| Formula | Symmetry | Case | Method | Remark | Result | experiment |
|---|---|---|---|---|---|---|
| SnGe2SiO8 | P2/m | -1% biaxial strain in the (001) plane | MACE-MPA-0 (machine-learned potential) | - | volume per atom 10 A^3/atom | - |
| SnSi5C3Ge3 | P3m1 | - | GGA-PBEsol | - | ΔEf 0.4 eV/atom | - |
| rhombohedral SrTiO3 | R3m | - | rigid-ion Morse (force field) | doubtful | modulus of rigidity (Hill average) 96.26 GPa; modulus of elasticity (Hill average) 242.7 GPa; elastic stiffness c11 255.1 GPa; elastic stiffness c12 125.9 GPa; elastic stiffness c44 125.8 GPa; Poisson's ratio (Hill) 0.261 | SrTiO3 (Pm-3m): Young's modulus = 285 GPa, Poisson's ratio = 0.23; SrTiO3 (cubic perovskite, Pm-3m): shear modulus = 117 GPa |
| MgO | - | +2.4% biaxial strain parallel to (001), zero out-of-plane strain | GGA-PBEsol | - | directionally averaged hole effective mass (harmonic mean) 0.826 m0; strain energy 11.44 meV/atom; mean in-plane normal stress in the tension-positive convention 8.045 GPa | - |
| orthorhombic BaTiO3 | Amm2 | under biaxial strain of -2.4% in the (100) plane | r²SCAN | - | volume per atom 13 A^3/atom | unstrained BaTiO3 (Amm2): volume = 12.87 Å³/atom (diffraction) |
| matlockite (PbFCl) | - | under biaxial strain of -3% in the (001) plane | WC | - | directionally averaged hole effective mass (harmonic mean) 0.896 m0 | - |
| tetragonal Ru2Si3 | P-4c2 | -4.5% strain applied along the [001] axis | HSE06@PBE | - | calculated energy band gap 0.6 eV | unstrained Ru2Si3 (high-temperature, P-4c2): band gap = 0.44 eV (thermal gap) |
| trigonal Ga3PAs2 | P3m1 | - | GW (G₀W₀@PBE) | - | calculated energy band gap 1.3 eV | - |